Computed values

[HSE06@PBE] Al1 B1 N2 [P-4m2], -1% (001) biaxial strain: theoretical energy gap = 4.53 eV
[HSE06@PBE] H1 I1 La2 Se2 [Pmm2], +2% (100) biaxial strain: theoretical energy gap = 1.07 eV
[GGA-PBEsol] Hf8O13 [R-3], +1.6% biaxial strain in the (10-10) plane: theoretical energy gap = 0.93 eV
[PBEsol0] alpha-Mg3Sb2, uniaxial strain ∥ [0001]: +1.6%, transverse dimensions constant: theoretical energy gap = 1.25 eV; vs experimental value: unstrained Mg3Sb2 (hexagonal, P-3m1): band gap 0.82 eV
[rev-vdW-DF2] Hf5 N6 Zr1 [P-6m2], -3% (0001) biaxial strain, out-of-plane dimension fixed: theoretical energy gap = 0.00 eV
[r2SCAN meta-GGA] Hf1 Si3 Zr1 [Cc]: theoretical energy gap = 0.00 eV
[HSE06@PBE] Pb4 Sn3 Te7 [C2/m], [100] axis strained uniaxially by +2%: theoretical energy gap = 0.59 eV
[GFN1-xTB (tight binding)] S1 Se3 W2, ultrathin sheet, uniaxially strained by +1% along a shortest lattice vector: theoretical energy gap = 2.01 eV
[GGA-PBEsol] Pt1 Ru1 S4 [Cmmm]: theoretical energy gap = 0.00 eV
[HSE06 hybrid DFT] Br1 O1 V1, ultrathin sheet, +1.5% in-plane biaxial strain: theoretical energy gap = 2.49 eV
[GGA-PBE] Rh1 Si3 Tb1 [I4mm], +0.75% (001) biaxial strain: theoretical energy gap = 0.00 eV
[GGA-PBE] As1 O8 P1 Sc2 [I-4m2], uniaxial strain ∥ [100]: +3%, transverse dimensions constant: theoretical energy gap = 3.75 eV
[r2SCAN+rVV10+SOC] MoSiC2 [P63mc]: theoretical energy gap = 0.00 eV
[GW (G₀W₀@PBE)] fluorite HfO2: theoretical energy gap = 5.43 eV; vs experimental value: HfO2 (P21/c): band gap 5.9 eV
[GGA-PBE] Br6 K2 Sc1 Tl1 [Fm-3m], pressurized to 2 GPa: theoretical energy gap = 2.41 eV
[GGA-PBEsol] Al1 In1 N2 [P3m1], [0001] axis strained uniaxially by +1.5%: theoretical energy gap = 0.21 eV; vs experimental value: Al0.5In0.5N (alloy, wurtzite, P63mc): optical gap 2.56 eV (film, sputtered on sapphire, degenerate n-type 10^20-10^21 cm-3, Burstein-Moss shifted)
[GGA-PBE] Sr6SiGeO2 [Pmma], +1.6% biaxial strain in the (001) plane: theoretical energy gap = 0.25 eV
[revPBE+SOC] MnAg2Sn [Fm-3m], on the lattice of MnRh2Sn: theoretical energy gap = 0.00 eV
[WC] Y2In3AlN6 [Cm], on the lattice of Y2Sc3AlN6: theoretical energy gap = 0.51 eV
[GW (G₀W₀@PBE)] F2 O1 Sn2 [C2/m]: theoretical energy gap = 3.44 eV
[HSE06 hybrid DFT] cubic BaTiO3 [Pm-3m], -1.5% (110) biaxial strain: theoretical energy gap = 3.00 eV; vs experimental value: unstrained BaTiO3 (Pm-3m): band gap 3.41 eV (thermal gap from high-temperature equilibrium conductivity (above 600 C), conductivity minimum vs PO2)
[r2SCAN meta-GGA] alpha-cristobalite SiO2 [P4_12_12], [100] axis strained uniaxially by +2.4%: theoretical energy gap = 6.26 eV; vs experimental value: SiO2 (P3221): optical gap 8.5 eV (the onset of absorption, not the exciton's peak, at 80 K, by optical absorption, on a single crystal)
[rev-vdW-DF2] Mo3 Re1 Se8 [Imm2]: theoretical energy gap = 0.00 eV
[GGA-PBEsol] L12 ScPd3 [Pm-3m], on the lattice of LuPd3: theoretical energy gap = 0.00 eV
[optB88-vdW] Hf3ZrO8 [P1]: theoretical energy gap = 4.17 eV
[GGA-PBE] AlB4P5 [Cm]: theoretical energy gap = 0.57 eV
[HSE06@PBE] Al2 Hf1 O6 Sr1 [R32], pressurized to 1.5 GPa: theoretical energy gap = 5.66 eV
[HSE06@PBE] B1 In1 N2 [P-4m2]: theoretical energy gap = 1.80 eV
[HSE06@PBE] Cd2 S1 Se1 [I2_12_12_1], +2% (001) biaxial strain: theoretical energy gap = 1.46 eV
[HSE06@PBE] Al2 Hf1 O6 Pb1 [Imm2], -1% (010) biaxial strain: theoretical energy gap = 4.52 eV
[PBE0@PBE] Ge2 N8 Si3 Sn1 [Pm]: theoretical energy gap = 4.72 eV
[HSE06@PBE] Cd1 Cl4 Mg1, ultrathin sheet, +1% in-plane uniaxial strain perpendicular to the shortest lattice vector: theoretical energy gap = 5.81 eV